First-principles data

When a silicon dopant on an aluminum site (12-fold site) in intermetallic TiPtAl<sub>5</sub> (P4/mmm, tetragonal) (1 in 20) is calculated with HSE06, the DOS near E<sub>F</sub> (about ±0.4 eV) is 0.370 states/eV per atom.
We ran r2SCAN on TaNbMoP<sub>3</sub> (tantalum niobium molybdenum phosphide) (Amm2, orthorhombic) and found that its DOS near E<sub>F</sub> (about ±0.4 eV) is 0.289 states/eV per atom.
When Hf<sub>5</sub>ZrCO<sub>2</sub> (Cm, monoclinic) is calculated with r2SCAN, the DOS near E<sub>F</sub> (about ±0.4 eV) is 0.654 states/eV per atom, the Hill-averaged shear modulus G<sub>H</sub> is 82.01 GPa, the Hill-averaged Young's modulus is 213.2 GPa, the enthalpy of mixing ΔH<sub>mix</sub> from the P-31m end members Zr<sub>6</sub>CO<sub>2</sub> and Hf<sub>6</sub>CO<sub>2</sub> is 0.137 meV atom⁻¹, the ν<sub>H</sub> is 0.300 and the polycrystalline longitudinal elastic wave velocity v<sub>l</sub> is 4.870 km/s.
When D022 VAl<sub>3</sub> is calculated with OFR2 (remark: doubtful: the average over energy may be far from the value at the Fermi level itself, and can even change the other way), the DOS near E<sub>F</sub> (about ±0.4 eV) is 0.269 states/eV per atom.
We ran HSE06 on intermetallic Y<sub>3</sub>Au<sub>2</sub>Ga (P4/mmm, tetragonal) and found that its DOS near E<sub>F</sub> (about ±0.4 eV) is 0.454 states/eV per atom.
When Nb<sub>4</sub>N<sub>5</sub> (niobium nitride) (I4/m, tetragonal) is calculated with r2SCAN, the DOS near E<sub>F</sub> (about ±0.4 eV) is 0.221 states/eV per atom.
We ran r2SCAN on Co20Al3B6 (Fm-3m) and found that its DOS near E<sub>F</sub> (about ±0.4 eV) is 0.875 states/eV per atom, its spin polarization near the Fermi level is -52.77 % and its maximum spin magnetic moment on a single atom is 1.544 μB. Experimentally, it has an ordered moment of 0.6 μB (for Co, thermomagnetic measurement).
We ran r2SCAN on W4Pt4AgAu3 (I4mm) and found that its DOS near E<sub>F</sub> (about ±0.4 eV) is 0.408 states/eV per atom and its enthalpy of mixing ΔH<sub>mix</sub> from the P4/nmm end members WPtAg and WPtAu is -10.88 meV atom⁻¹.